First-principles data

Calculations on Li3MgCd2Te3Br3 [Pmn21] with evGW0 from r²SCAN yield a smallest direct gap from eigenvalue self-consistent GW0 of 2.79 eV.
When LaNbO4 (C2/c) is measured, the optical gap is 4.35 eV (from a fit that allows for excitons, at an unstated temperature, by diffuse reflectance, on a powder). Calculations on LaNbO4 [I41/amd] with evGW0 from r²SCAN yield a smallest direct gap from eigenvalue self-consistent GW0 of 6.94 eV.
With evGW0 from r²SCAN, we obtain for La3CdP3Te [R3m] a smallest direct gap from eigenvalue self-consistent GW0 of 1.17 eV.
With evGW0 from r²SCAN, we obtain for GaCsS2-mC16 a smallest direct gap from eigenvalue self-consistent GW0 of 5.52 eV.
With evGW0 from r²SCAN, we obtain for In2VO8P [Amm2] a smallest direct gap from eigenvalue self-consistent GW0 of 5.86 eV.
Experiment gives Sc2ZnSe4 (Fd-3m) a band gap of 1.35 eV (powder, diffuse reflectance). With evGW0 from r²SCAN, we obtain for spinel Sc2ZnSe4 a smallest direct gap from eigenvalue self-consistent GW0 of 1.72 eV.
Calculations on Ga3BiO6F2 [Cmmm] with evGW0 from r²SCAN yield a smallest direct gap from eigenvalue self-consistent GW0 of 2.69 eV.
Calculations on LiSb3O8 [Immm] with evGW0 from r²SCAN yield a smallest direct gap from eigenvalue self-consistent GW0 of 3.25 eV.